Computed values

Within vdW-DF-cx, substitutional Hf on the Sr site in SrCa₅ [C2/m] (1 in 6) is found to have a density of states within about 0.4 eV of the Fermi energy of 1.205 states/eV per atom.
SnSi₄C₅ [R3m] was studied in HSE06@PBE, where its computed maximum bandgap in the neighbourhood of the Fermi energy equals 1.901 eV and its computed HOMO-LUMO energy gap ΔEHL equals 1.901 eV.
Li₂AgBr₃(010) [C2/m] (12.0 Å film) was studied in PBE0@PBE, where its computed smallest direct gap equals 4.761 eV.
Within PBEsol, alpha′-CoFe is found to have a maximum spin magnetic moment on a single atom of 2.757 μ_B. In experiments on CoFe (Pm-3m), the ordered moment is 3 μB (B2, for Fe, ordered alloy, approximate value, polarised neutron diffraction).
Within LDA, a neutral vacant Mg site in magnesium orthosilicate [Fd3̄m] (56-atom cell) is found to have a net magnetic moment of the simulation cell (spin only) of 2 μ_B and a maximum spin magnetic moment on a single atom of 0.244 μ_B.
A sheet of NbMoS4 [Cm] (1 layer) was studied in PBE+D3(BJ), where its work function φ equals 5.96 eV.
Zn₂SeS(100) [Pmn2₁] (7.8 Å film) was studied in PBEsol, where its electron affinity equals 3.59 eV.
Within HSE06, Al2AsP [P-4m2] is found to have a computed electronic band gap of 2.04 eV.
Within PBE, the (11-20) surface of MgCdZnTe3 [P3m1] (4.5 Å film) is found to have an ionization potential (IP) of 5.58 eV.
Within AM05, Li4ZrPbO6 [C2] is found to have an enthalpy of mixing ΔH_mix from the C2/c end members Li₂ZrO₃ and Li₂PbO₃ of 17.33 meV/atom.
The (11-20) surface of LiCrSSe [R3m] (3.6 Å film) was studied in PBE, where its net magnetic moment μ equals 0.75 μB/atom.
GaAlO₃ [Cm] was studied in PBEsol, where its computed maximum bandgap in the neighbourhood of the Fermi energy equals 3.120 eV and its computed HOMO-LUMO energy gap ΔEHL equals 3.120 eV. In experiments on GaAlO3 (alloy, R-3c), the band gap is 6.45 eV (film, XPS energy-loss onset).
A two-dimensional (2D) nanosheet of ZrSnS₄ [P2/m] (2 layers) was studied in LDA (remark: doubtful: the gap is so narrow that the bands may be crossed or inverted), where its computed electronic band gap equals 0.04 eV.
Within PBE, LiFeP(100) [P4/nmm] (9.1 Å film) (remark: doubtful) is found to have a work function φ of 4.24 eV.
InGaAsP [Pmm2] was studied in PBEsol, where its computed maximum bandgap in the neighbourhood of the Fermi energy equals 0.350 eV and its computed HOMO-LUMO energy gap ΔEHL equals 0.350 eV.
Within r2SCAN, a neutral vacant S site (6-fold site) in barium hafnium sulfide [I4/mcm] (30-atom cell) is found to have an average nearest-neighbor outward relaxation at the defect site of 0.251 Å and a maximum host-atom displacement of 0.251 Å.
The (100) surface of TiTaSiGe [Pmmn] (5.4 Å film) was studied in r2SCAN, where its work function φ equals 4.25 eV.
A two-dimensional (2D) nanosheet of TiSn₂Se₆ [R3̄] (1 layer) was studied in rev-vdW-DF2, where its density of states within about 0.2 eV of the Fermi energy equals 0.369 states/eV per atom.
Within HSE06@PBE, a sheet of SnGeSeTe [Pm] (1 layer) is found to have a computed electronic band gap of 1.15 eV.
Substitutional H on the O site (next to 1 Ru and 1 Ti) in Ba₂TiRuO₆ [P4/mmm] (8.33% H) was studied in PBEsol, where its density of states within about 0.4 eV of the Fermi energy equals 0.332 states/eV per atom, its electron spin polarization in an energy window around EF equals -0.95 %, its net magnetic moment of the simulation cell (spin only) equals 0.726 μ_B and its maximum spin magnetic moment on a single atom equals 0.281 μ_B.
Within RPBE, the (010) surface of In2GaPAs2 [Cm] (8.3 Å film) (remark: doubtful: it includes the strain energy of another functional's geometry) is found to have a surface formation energy of 0.39 J m-2.
Within PBE, substitutional S on the C site in Hf₅C₂N₃ [C2/m] (1 in 6) is found to have a density of states within about 0.4 eV of the Fermi energy of 0.253 states/eV per atom.
Within PBEsol, the (110) face of roquesite (copper indium sulfide) (7.8 Å film) is found to have an ionization potential (IP) of 5.14 eV. As measured, CuInS2 (I-42d) has an ionisation energy of 5.05 eV.
A two-dimensional (2D) nanosheet of tungsten difluoride dioxide [Cmcm] (2 layers) was studied in rev-vdW-DF2, where its cleaving energy equals 0.28 J m-2.
MgZn₃O₄(112̄0) [R3̄m] (6.1 Å film) was studied in rigid-ion Morse (force field), where its surface formation energy equals 1.94 J m-2.
hafnium nitride(101̄0) [P6₃/mmc] (10.8 Å film) was studied in PBE (remark: doubtful: it includes the strain energy of another functional's geometry), where its surface formation energy equals 2.04 J m-2.
Si₆GeCSn₄ [C2] was studied in PET-OMAD-S (machine-learned potential), where its bulk modulus B equals 74 GPa.
Within SevenNet-0 (machine-learned potential), Pt3CoSi4 [P21/m] is found to have a Voigt–Reuss–Hill shear modulus of 34.96 GPa, a Hill-averaged Young's modulus of 98.08 GPa, a Γ-point frequency of the computational cell's topmost phonon branch of 361.4 1/cm, a Poisson's ratio (Voigt–Reuss–Hill average) of 0.403, a polycrystalline P-wave velocity of 4.461 km s⁻¹ and a transverse sound velocity vt of the polycrystalline aggregate of 1.800 km s⁻¹.
A (001) film of OsSe2 (about 9 Å thick, with Te for the outermost Se) was studied in PBEsol, where its computed electronic band gap equals 0.20 eV.
Substitutional In on the Zn site (next to 4 S) in Cd₂Zn₂S₃Te [P3m1] (12.5% In) was studied in PBE, where its computed HOMO-LUMO energy gap ΔEHL equals 0.000 eV.
In₂GaAs₂Sb(010) [Imm2] (6.4 Å film) was studied in PBEsol, where its electron affinity equals 4.40 eV.
Pt₂GeSi(100) [Pmn2₁] (5.4 Å film) was studied in PBEsol, where its work function φ equals 4.85 eV.